Simulation summary

We ran r²SCAN+D3(BJ)-ATM on BaMg2Bi2O8 (R-3) and found that its average volume per atom is 14.4 A^3/atom. We ran HSE on MoV2O8 (Cmm2) (+1% uniaxial deformation along [001]) (remark: doubtful: it relaxed to a cell whose proportions differ from the given one's by over 8%) and found that its calculated Eg^dir is 3.114 eV, its energy difference ΔE with respect to the unstrained lattice is 0.031 meV per atom and its uniaxial stress σ (positive in tension) is 0.026 GPa. We ran MS0 on WNbTa4 (C2/m) and found that its density of electronic states g(E) within roughly 0.2 eV on either side of the Fermi level is 1.097 states/eV per atom. We ran GGA-PBEsol on SrBaAsI (R3m) (under biaxial strain of -1.6% in the (11-20) plane) and found that its average volume per atom is 36.7 A^3/atom. When thallium hexafluoroantimonate (R-3m) (shear strain of +3% between the [1-100] and [11-20] directions) is calculated with r²SCAN, the minimum optical phonon frequency ω_min at the Γ point (imaginary modes negative) is -46.04 1/cm, the orientationally averaged electronic relative permittivity εr,∞ is 2.368 and the polarization-averaged long-wavelength refractive index is 1.539. We ran r²SCAN on HfLa2CaO6 (R3) and found that its average volume per atom is 14.8 A^3/atom. We ran HSE06+BSE on ordered Mg0.5Zn0.5O (R-3m) and found that its n_BSE(589 nm) is 2.024. When In4AlP2N3 (Imm2) is calculated with PET-MAD-S 1.6 (machine-learned potential), the Voigt–Reuss–Hill shear modulus is 45.94 GPa, the VRH-averaged elastic modulus E is 120.4 GPa, the ω_max(Γ) of the simulation cell is 556.7 1/cm, the In4AlP5–In4AlN5 mixing energy (Imm2 endmembers as reference) is 153.5 meV per atom, the isotropic Poisson ratio (VRH) is 0.310 and the empirical Vickers hardness estimate is 6.937 GPa. When Ag3V (Pm-3m) is calculated with HSE (remark: without LO-TO splitting), the highest optical phonon frequency at Γ is 181 1/cm. We ran HSE12s on Al2Pt3Mo (P4/mmm) (constrained to the MoRu3Al2 lattice) and found that its density of electronic states g(E) within roughly 0.2 eV on either side of the Fermi level is 0.349 states/eV per atom, its spin polarisation of the electronic states near the Fermi level is -9.32 % and its largest single-site spin moment (m_max) is 0.750 Bohr magnetons. We ran optB88-vdW on Ti4C2PS (P-6m2) (remark: doubtful: it includes the strain energy of another functional's geometry) and found that its enthalpy of formation is -1.26 eV per atom. In the lab, CaMgSi (Pnma) shows a band gap of 0.26 eV (photoemission). We ran HSE on calcium magnesium silicide (P4/nmm) and found that its calculated Eg^dir is 0.486 eV. We ran GGA-PBEsol on ordered Si0.5Ge0.125Sn0.375 (Cmm2) (+4.5% biaxial strain in (001), no Poisson relaxation) (remark: without LO-TO splitting) and found that its highest optical phonon frequency at Γ is 368 1/cm. We ran EAM (force field) on TaMo4 (I4/m) (+2.4% biaxial strain in the (001) plane) and found that its average volume per atom is 16.5 A^3/atom. When ordered In0.5Al0.5Sb (R3m) is calculated with r²SCAN, the calculated Eg^dir is 0.844 eV. We ran vdW-DF-C09 on MnIr2 (Cmmm) (remark: doubtful: it includes the strain energy of another functional's geometry) and found that its enthalpy of formation is -0.11 eV per atom. When Al2PBi (Pmc2_1) is calculated with MGGAC (remark: doubtful), the effective mass of electrons is 0.27 mₑ. We ran AM05 on scheelite strontium tungstate and found that its calculated band gap is 4.40 eV. We ran r²SCAN on TaAgCu4 (F-43m) and found that its density of electronic states g(E) within roughly 0.2 eV on either side of the Fermi level is 0.248 states/eV per atom. When In4PAsSb2 (R3m) is calculated with PET-OMat-S+D3(BJ) (machine-learned potential), the bulk modulus B is 47 GPa. We ran HSE on MnLiCsTe2 (I-4m2) (under biaxial strain of -0.8% in the (001) plane) (remark: not the ground state) and found that its a-axis lattice constant is 4.578 Å, its lattice parameter c is 15.82 Å, its ρ_calc is 4.507 g/cm³, its average nearest-neighbor distance is 3.032 Å, its shortest Cs nearest-neighbour distance is 4.009 Å and its first-shell Cs bond distance (max.) is 4.009 Å. We ran r²SCAN on Cu2BaSe2 (P-3m1) and found that its minimum optical phonon frequency ω_min at the Γ point (imaginary modes negative) is 41.25 1/cm. When Ga2PtPdCa (I-4m2) is calculated with HSE, the calculated band gap is 0.00 eV. When dimanganese boride (I4/mcm) is calculated with LDA, the density of electronic states g(E) within roughly 0.2 eV on either side of the Fermi level is 0.790 states/eV per atom. When LiNCO (Cmcm) is calculated with PBE0, the calculated band gap is 6.59 eV. When Mo2ZrC (Cmmm) is calculated with PET-OMat-S (machine-learned potential), the minimum optical phonon frequency ω_min at the Γ point (imaginary modes negative) is 115.6 1/cm. We ran OFR2 on Al2AuBaGe (I4mm) and found that its average volume per atom is 21.9 A^3/atom. When zinc orthostannate (Pbam) is calculated with r²SCAN, the enthalpy of formation is -1.70 eV per atom. When SnInAu2Sb2 (R3m) is calculated with PET-OMat-S (machine-learned potential), the minimum optical phonon frequency ω_min at the Γ point (imaginary modes negative) is 23.01 1/cm. When Bi2Mg2Ca (P-3m1) is calculated with M05, the calculated band gap is 1.26 eV. We ran SOGGA on NbTiCN (P4mm) and found that its enthalpy of formation is -1.20 eV per atom. When Pd3Pt6Sc2Y (C2/m) is calculated with GGA-PBEsol, the bulk modulus B is 196 GPa.